DFT results

| crystal | symmetry | case | functional | remark | result | expt. |
|---|---|---|---|---|---|---|
| La2CF2 | R-3m | - | r2SCAN+D3(BJ) | - | volume 18.4 Å³/atom | - |
| fcc Pd | - | - | EAM (force field) | - | longitudinal sound velocity vl (polycrystalline) 4.659 km s⁻¹; transverse sound velocity vt of the polycrystalline aggregate 2.028 km s⁻¹; Debye temperature from elastic constants 278.3 K | longitudinal speed of sound 4540 m/s, or 4.54 km/s (fcc, 293 K), transverse speed of sound 1900 m/s (fcc), Debye temperature 278.3 K (polycrystal, calorimetric, Heat capacity at 1.4-4.2 K) |
| mercury cadmium telluride Hg2Cd3Te5 | R3m | - | Stillinger-Weber (force field) | - | volume 33.9 Å³/atom | - |
| Ti | P6/mmm | +1% [0001] uniaxial strain | TPSS | - | average Fermi velocity 2.254 10⁵ m/s; total energy per atom referenced to zero strain 0.896 meV atom⁻¹; uniaxial stress (tension positive) 2.418 GPa | - |
| SrCuTeF | P4/nmm | - | GGA-PBEsol | - | density ρ 6.167 g/cm^3; average nearest-neighbour interatomic distance 2.563 Å; lattice parameter a 4.204 Å; lattice parameter c 9.073 Å; mean bond length between the Te site and its 4 nearest neighbours 2.631 Å | a = 4.247, c = 9.2 Å (diffraction cell quoted from ICSD entry 183708) |
| La6GePb2 | Amm2 | - | LAK | - | density of states within about 0.2 eV of the Fermi energy 0.780 states/eV per atom | - |
| YbVO4 | I41/amd | - | HSE | - | stiffness matrix element C33 339.9 GPa; stiffness matrix element C44 52.73 GPa; ν (Hill average) 0.326; longitudinal sound velocity vl (polycrystalline) 6.100 km s⁻¹; transverse sound velocity vt of the polycrystalline aggregate 3.098 km s⁻¹; Debye temperature from elastic constants 443.7 K | - |
| Fe6PtPdNi2 intermetallic | P4mm | - | DFT-LDA | - | density of states within about 0.2 eV of the Fermi energy 1.026 states/eV per atom; electron spin polarization in an energy window around EF -31.24 %; largest on-site spin moment 2.693 Bohr magnetons | - |
| Fe2Co2Al intermetallic | R-3m | - | PET-OMat-S (machine-learned potential) | - | lowest zone-center optical phonon frequency (negative if imaginary) 197.6 cm-1 | - |
| MgMnZn | P4/nmm | - | r²SCAN | - | density of states within about 0.2 eV of the Fermi energy 0.576 states/eV per atom | - |
| CaLaPTe | R3m | - | SevenNet-0 (machine-learned potential) | without LO-TO splitting | ω_max(Γ) 222 cm-1 | - |
| strontium ruthenium selenide SrRu2Se6 | P-31m | - | SOGGA11 | - | calculated band gap 0.00 eV | - |
| actinium chromium aluminum oxide Ac2CrAlO6 | P4/mmm | - | r²SCAN | not the ground state | compression modulus 199 GPa | - |
| ScNi4Zn intermetallic | F-43m | - | SevenNet-l3i5 (machine-learned potential) | - | longitudinal sound velocity vl (polycrystalline) 5.615 km s⁻¹; transverse sound velocity vt of the polycrystalline aggregate 2.700 km s⁻¹; Debye temperature from elastic constants 385.9 K | - |
| Mg4PbP2Sb2 | P4/mmm | - | GGA-PBEsol | - | volume 26.4 Å³/atom | - |
| SC16 GaAs | - | [110] axis strained by +2%, remaining dimensions unchanged | bond-order (force field) | - | total energy per atom referenced to zero strain 1.738 meV atom⁻¹; uniaxial stress (tension positive) 2.528 GPa | - |
| C20H18 | C2 | at a pressure of 3 GPa | r2SCAN+D3(BJ) | without LO-TO splitting | ω_max(Γ) 3217 cm-1 | - |
| Sn3SiO8 | C222 | - | r²SCAN | - | VRH shear modulus G 67.52 GPa; Hill-averaged Young's modulus 180.3 GPa; ν (Hill average) 0.335; longitudinal sound velocity vl (polycrystalline) 6.846 km s⁻¹; transverse sound velocity vt of the polycrystalline aggregate 3.411 km s⁻¹ | - |
| Ba3Ti2O3S4 | P63 | - | HSE | doubtful | harmonic mean of the directional hole effective masses 3.787 m0 | - |
| hafnium zirconium nitride HfZr3N4 | C2/m | -1.5% [100] uniaxial strain | r²SCAN | - | density of states within about 0.2 eV of the Fermi energy 0.306 states/eV per atom; total energy per atom referenced to zero strain 3.011 meV atom⁻¹; uniaxial stress (tension positive) -5.114 GPa | - |
| strontium hafnium selenide Sr2HfSe4 | I4/mmm | in the unit cell of Ba2HfSe4 | HSE | - | calculated minimum direct energy gap 1.424 eV | - |
| CI4 | I-42m | - | HSE06+D3 | - | calculated band gap 2.17 eV | - |
| chromium vanadium phosphide CrV3P4 | Pm | - | HSEsol | - | density of states within about 0.2 eV of the Fermi energy 0.361 states/eV per atom | - |
| Sr6AgIn intermetallic | I4/mmm | +1.5% [110] uniaxial strain | AM05 | - | density of states within about 0.2 eV of the Fermi energy 0.929 states/eV per atom | - |